DFT-LDA gives a (010)-oriented surface of Ti2N2O in Cmc2_1 (6.0 Å thick film) an EA of 2.9 eV. WC predicts that a (100)-oriented surface of Sr2TiSnO6 in I4/m (5.7 Å thick film) has an EA of 2.2 eV. In the lab, AlAs (F-43m) shows an electron affinity of 3.5 eV (approximate value). DFT (PBEsol) gives the (110) surface of zinc-blende AlAs in F-43m (10.1 Å film) an EA of 4.7 eV. HSE06@PBE gives a (010)-oriented film of InGaAlAs3 (thickness ≈ 10 Å, indexed as {100} in the underlying tetragonal cell, Sb substituted for the outermost As) an EA of 3.8 eV. r2SCAN+D3(BJ) predicts that the (100) surface of Al3P2As in Pmn21 (7.9 Å film) has an EA of 4.3 eV. HSE06@PBE predicts that a freestanding sheet of Sb2S3 (antimony trisulfide) in R-3m (2 layers thick) has an EA of 4.9 eV. Experiment gives GeSe (Pnma) an electron affinity of 4.27 eV (ionisation energy less the band gap). HSE03 gives a freestanding sheet of α-germanium selenide (2 layers thick) an EA of 3.4 eV. r2SCAN meta-GGA gives a (100)-oriented surface of rutile germanium dioxide (6.6 Å thick film) an EA of 5.9 eV. DFT (PBEsol) gives a freestanding sheet of Ga2TeSe (remark: doubtful) an EA of 4.2 eV. optB88-vdW gives a freestanding sheet of WMoTeS3 (remark: doubtful) an EA of 4.9 eV. PBE+D3(BJ) gives a freestanding sheet of Zn2PI in R3m (3 layers thick) (remark: doubtful) an EA of 3.5 eV. r2SCAN meta-GGA gives a freestanding sheet of H2Al2SO3 (remark: doubtful) an EA of 0.8 eV. r2SCAN meta-GGA gives a (11-20)-oriented surface of Ca2Cl3Br in P-6m2 (11.8 Å thick film) an EA of 1.8 eV. HSE06 hybrid DFT gives a (11-20)-oriented surface of Li2ClI in R-3m (10.0 Å thick film) an EA of 1.9 eV. optB88-vdW predicts that a freestanding sheet of WMoS4 in Cm (2 layers thick) (remark: doubtful) has an EA of 4.4 eV. HSE06@PBE predicts that a freestanding sheet of 2H-tungsten ditelluride (1 monolayer) has an EA of 3.1 eV. DFT (PBEsol) gives a (110)-oriented surface of HP3-silicon disulfide (10.0 Å thick film) an EA of 4.3 eV. DFT (PBEsol) predicts that the (010) surface of InGaN2 in Cm (5.0 Å film) has an EA of 4.7 eV. PBE0@PBE predicts that a sheet of MgCdCl4 in P2/c (1 layer) has an EA of 2.8 eV. PBE+D3(BJ) predicts that a (11-20)-oriented surface of KCaCO3F in P-6m2 (12.7 Å thick film) has an EA of 1.2 eV. DFT (PBEsol) predicts that a (001)-oriented film of AlN (aluminum nitride) (thickness of about 10 Å, with substitution of the outermost Al by In) has an EA of 1.7 eV. DFT (PBEsol) gives a (100)-oriented surface of HfGeO4 (hafnium germanate) in I-4m2 (3.8 Å thick film) an EA of 4.6 eV. HSE06@PBE gives a freestanding sheet of SnGeS2 in P2_1/m (2 layers thick) an EA of 3.7 eV. rSCAN gives the (110) surface of Ba2Te3 in I41md (9.4 Å film) an EA of 3.5 eV. DFT (PBE) predicts that a (11-20)-oriented surface of Hg5Se2Te3 in R3m (4.6 Å thick film) has an EA of 4.0 eV. DFT-LDA gives a freestanding sheet of Mo2S3Se in P2/m (1 monolayer) (remark: doubtful) an EA of 3.9 eV. revPBE gives a (100)-oriented surface of Al3PAs2 in I-4m2 (4.0 Å thick film) an EA of 3.6 eV. WC predicts that a sheet of Ga2SeS has an EA of 3.9 eV. PBE+D3(BJ) predicts that a sheet of HfPtS4 in C2/m (2 layers) has an EA of 5.2 eV. When GaN (P63mc) is measured, the electron affinity is 4.1 eV. BLYP gives a (110)-oriented surface of zinc blende gallium nitride in F-43m (11.3 Å thick film) an EA of 4.1 eV. HSE06@PBE predicts that a freestanding sheet of Ge2NBr in Pmn2_1 (2 layers thick) has an EA of 4.1 eV. PBE+D3(BJ) gives a freestanding sheet of 3R-tungsten disulfide in R3m (5 layers thick) (remark: doubtful) an EA of 3.9 eV.